Calculated properties

- ordered Mg0.125Hg0.625Cd0.25 in Amm2, no spin: r²SCAN V/N 23.2 Å^3/atom
- RhOF in F-43m: r²SCAN V/N 14.3 Å^3/atom
- GaTeCl in Pmn21: r²SCAN+D4 V/N 30.7 Å^3/atom; vs experimental value: GaTeCl (Pnnm): volume = 28.80 Å³/atom (diffraction)
- RbAgBi3 in I4mm: r²SCAN V/N 34.3 Å^3/atom
- SnO in Iba2: optB86b-vdW V/N 19.8 Å^3/atom; vs experimental value: SnO (P4/nmm): volume = 17.46 Å³/atom (diffraction)
- CsAu in Cmcm: r²SCAN+rVV10 V/N 38.2 Å^3/atom; vs experimental value: CsAu (Pm-3m): volume = 38.60 Å³/atom (293 K, diffraction)
- Li2BaPd2 in P4/mmm: GGA-PBEsol V/N 20.5 Å^3/atom
- Mg5PdAl3 in P-62m: r²SCAN V/N 19.1 Å^3/atom
- CsZr2Se4 in P21/m: r²SCAN+rVV10 V/N 31.2 Å^3/atom
- Sr2GaTaO6 in I4/m: r²SCAN V/N 12.3 Å^3/atom; vs experimental value: volume = 12.27 Å³/atom (298 K, diffraction)
- Ba2CaPbF8 in I4/mmm: r²SCAN V/N 17.5 Å^3/atom
- BiInO4 in Cmmm: r²SCAN V/N 13.4 Å^3/atom